Simulation summary

DFT (r2SCAN) gives the (101) surface of Pt2AgGa2 (space group P4/mbm) (10.5 Å film) a surface energy σ of 1.34 J/m^2.
optPBE-vdW gives Cu4Lu3YC4 (space group I-42m) (remark: doubtful: it includes the strain energy of another functional's geometry) an enthalpy of formation of -0.26 eV per atom.
r2SCAN+rVV10 predicts that Ru substituting for Zr in ZrSe3 (space group P21/m) (1 in 8) has an a of 5.486 Å, a lattice parameter b of 3.712 Å, a c-axis lattice parameter of 9.478 Å, a ⟨d⟩ from the doped site to its 8 NNs of 2.689 Å and a ΔV/V (per-atom volumes) of -0.800 %.
DFT (PBEsol) predicts that a Zr atom occupying a vanadium lattice site (Zr(V)) (next to 3 Ge and 7 Si) in Mo2V2Ge3Si5 (space group Amm2) (1 out of 6) has an energy of substitution of 0.35 eV.
PET-OMat-S (machine-learned potential) gives a Co atom occupying a Rh lattice site (Co(Rh)) in NiRh3La2 (space group R-3m) (1 out of 12) an energy of substitution of 1.01 eV.
HSEsol gives a Sb atom occupying a P lattice site (Sb(P)) in Al3InN3P (space group Pm) (1 out of 4) (remark: doubtful: the k-points may have missed a band edge, or a crossing of bands) a calculated HOMO-LUMO gap of 0.120 eV.
r2SCAN+rVV10 predicts that a P atom occupying a N lattice site (P(N)) in Zr2Hf3C4N (space group R-3m) (1 out of 4) has an energy of substitution of 2.89 eV.
HLE16 gives the (100) surface of CdHg4Te5 (space group Imm2) (9.2 Å film) a CBM depth below vacuum of 5.17 eV.
DFT (r2SCAN) gives Ni4Rh (space group I4/mmm) a total magnetic moment per atom of 0.80 μ_B/atom.
WC predicts that a (10-10) film of Zr6Ga2Al (about 13 Å thick (on the ordered crystal's own axes), with Si for the outermost Ga) has a density of electronic states g(E) within roughly 0.2 eV on either side of the Fermi level of 1.237 states/eV per atom.
DFT (PBEsol) predicts that gamma′-Ni3Al (space group Pm-3m) has a density of electronic states g(E) within roughly 0.4 eV on either side of the Fermi level of 0.965 states/eV per atom, a spin polarization near EF of -23.79 % and a largest atomic spin magnetic moment of 0.240 μB. When it is measured, the ordered moment is 0.075 μB (cubic Cu3Au type (L1_2), for Ni, magnetisation).
PET-OMat-S (machine-learned potential) gives the (110) face of Al2Fe3Ti (space group P4/mmm) (12.2 Å slab) a surface energy σ of 2.11 J/m^2.
DFT (PBEsol) gives the (111) surface of Cs2ThI6 (space group Fm-3m) (6.9 Å film) a CBM depth below vacuum of 2.66 eV.
AM05 gives a neutral Cu-on-Co antisite in CoCuAl (space group P21/m) (24-atom cell) a density of electronic states g(E) within roughly 0.4 eV on either side of the Fermi level of 0.775 states/eV per atom, a spin polarization near EF of -52.97 %, a net magnetic moment of the simulation cell (spin only) of 9.096 μB and a largest atomic spin magnetic moment of 1.371 μB.
vdW-DF2 gives I substituting for Se (next to 3 Mg and 1 Zn) in MgZn5S4Se2 (space group P3m1) (1 in 6) a calculated width of the largest electronic gap close to EF of 1.190 eV and a calculated HOMO-LUMO gap of 0.000 eV.
hybrid DFT (HSE06) gives the (11-20) face of AlBNP (space group P3m1) (9.5 Å slab) a surface energy σ of 1.38 J/m^2.